First-principles data

1. O3 Sr2 Zn1 (space group No. 164), on the lattice of Ca2ZnO3: SevenNet-0+D3(BJ) (machine-learned potential) incompressibility 221 GPa
2. gamma′-Ni3Al (space group Pm-3m): PBEsol incompressibility 202 GPa [measured: bulk modulus = 173.9 GPa (single crystal)]
3. RuAl2 (space group Cmcm): r2SCAN incompressibility 180 GPa
4. EuNiSnGe2 (space group I4mm): SevenNet-l3i5 (machine-learned potential) incompressibility 75 GPa
5. Ba2BiI (space group P4/mmm): WC incompressibility 31 GPa
6. Br4 Cl2 Cs2 Ir1 (space group No. 139): SevenNet-0 (machine-learned potential) incompressibility 10 GPa
7. Ag1 In4 Ni2 (space group No. 166): r2SCAN incompressibility 81 GPa
8. C3 W4 (space group No. 166), on the lattice of V4C3: r2SCAN incompressibility 654 GPa
9. Ag1 Cl6 Co1 Cs2 (space group No. 164): LDA incompressibility 16 GPa
10. Au2 Pb3 (space group No. 194): PET-OMat-S (machine-learned potential) incompressibility 54 GPa
11. Ca1 I4 K2 (space group No. 12): r2SCAN incompressibility 12 GPa
12. AuNiS2 (space group C2/c): MACE-MPA-0 (machine-learned potential) incompressibility 73 GPa
13. Br1 Se2 (space group No. 12), on the lattice of Se2Cl: SevenNet-l3i5+D3(BJ) (machine-learned potential) incompressibility 64 GPa
14. Co2 Hf1 Mg1 (space group No. 225): PBEsol incompressibility 153 GPa
15. Co5 Pt1 Ta1 Ti1 (space group No. 25): PBEsol incompressibility 262 GPa
16. indium tantalate (InTaO₄) (space group No. 63): r2SCAN incompressibility 76 GPa [measured: InTaO4 (wolframite, P2/c): bulk modulus = 179 GPa]
17. CO2 (space group P42/mnm), at 4 GPa: BEEF-vdW incompressibility 27 GPa [measured: CO2 (Pa-3) at ambient pressure: bulk modulus = 8 GPa (from measured speeds of sound)]
18. TiNiSi2 (space group P4/mmm): PET-OMat-S (machine-learned potential) incompressibility 144 GPa
19. Cd1 Cl1 Sb1 Se2 (space group No. 12), on the lattice of CdSbS2Cl: r2SCAN incompressibility 53 GPa
20. Al1 Pd3 (space group No. 221): r2SCAN incompressibility 184 GPa
21. Ba1 Ge2 Ir1 Pb1 (space group No. 107): SevenNet-l3i5 (machine-learned potential) incompressibility 70 GPa
22. Li3NbO4 (space group I-42m), on the lattice of Li3VO4: PET-OMat-S (machine-learned potential) incompressibility 83 GPa
23. Al2 Cu4 Ni1 Ti1 (space group No. 47): EAM (force field) incompressibility 79 GPa
24. Hf2W7 (space group P-3m1): PET-OMat-S (machine-learned potential) incompressibility 235 GPa